orthorhombic GeS by r2SCAN+D4 -> average volume per atom 21.3 Å^3/atom; vs expt.: volume = 20.48 Å³/atom (diffraction)
CdPO₃ (P3̄1m) by vdW-DF3-opt2 -> average volume per atom 14.1 Å^3/atom
LaGeSbO₆ (P312) by DFT-r2SCAN -> average volume per atom 13.3 Å^3/atom
BaAg₂GeS₄ (I4̄2m) by DFT-r2SCAN -> average volume per atom 23.7 Å^3/atom; vs expt.: volume = 23.36 Å³/atom (diffraction)